Calculated properties

HgMoF<sub>6</sub> (P6<sub>3</sub>/mmc, no. 194) by HSE06 hybrid DFT -> calculated lowest direct bandgap 0.860 eV
ScWN3 (R3c) by HSE06 hybrid DFT -> calculated lowest direct bandgap 2.551 eV
Y<sub>2</sub>Si<sub>2</sub>O<sub>7</sub> (Fd-3m, no. 227), +1% uniaxial strain along [110] by mTASK -> calculated lowest direct bandgap 6.964 eV
KAlSiO4 (I-4), -1.5% biaxial strain in the (001) plane by DFT-LDA -> calculated lowest direct bandgap 4.827 eV
CsRbSn<sub>2</sub>O<sub>3</sub> (R-3m, no. 166) by DFT (PBEsol) -> calculated lowest direct bandgap 0.961 eV
CaSbO3 (R-3), +1.5% shear strain between [11-20] and [0001] by HSE06 hybrid DFT -> calculated lowest direct bandgap 3.102 eV, 50th-percentile optical transition energy 7.975 eV, strain energy per atom 0.581 meV/atom, shearing stress (τ) 0.898 GPa
alpha-Mg<sub>2</sub>C<sub>3</sub>, at 3 GPa by r2SCAN meta-GGA -> calculated lowest direct bandgap 2.983 eV
GaAl<sub>4</sub>PAs<sub>4</sub> (Imm2, no. 44) by r2SCANh -> calculated lowest direct bandgap 2.257 eV
KYHfTiO<sub>6</sub> (F-43m, no. 216) by QSGW -> calculated lowest direct bandgap 4.879 eV
MnO<sub>3</sub>Cl (Cmc2<sub>1</sub>, no. 36), at 6 GPa by DFT-LDA -> calculated lowest direct bandgap 1.697 eV
C<sub>6</sub>H<sub>9</sub>N<sub>3</sub>Te<sub>2</sub> (P2<sub>1</sub>, no. 4) by rVV10 -> calculated lowest direct bandgap 1.185 eV
scheelite-type CaMoO<sub>4</sub> (I4<sub>1</sub>/a, no. 88), +4.5% shear strain between [110] and [001] by HSE06 hybrid DFT -> calculated lowest direct bandgap 5.043 eV, strain energy per atom 2.834 meV/atom, shearing stress (τ) 1.527 GPa [lab value: unstrained CaMoO4 (I41/a): band gap = 4.76 eV (single crystal, optical absorption edge)]
Ag3TlZrS4 (P-43m), -1% biaxial strain in the (001) plane by DD-PBE0 -> calculated lowest direct bandgap 3.631 eV
SnPtO<sub>4</sub> (Cmmm, no. 65), +1.5% biaxial strain in the (100) plane, other dimensions held by HSE06 hybrid DFT -> calculated lowest direct bandgap 1.335 eV, strain energy per atom 9.996 meV/atom, mean biaxial stress (tension positive) 9.006 GPa
Sr<sub>2</sub>Ca<sub>2</sub>MgCdP<sub>4</sub> (Cm, no. 8) by evGW0@PBEsol -> calculated lowest direct bandgap 2.117 eV
ScSb<sub>5</sub>Te<sub>9</sub> (P3m1, no. 156) by rVV10 -> calculated lowest direct bandgap 0.215 eV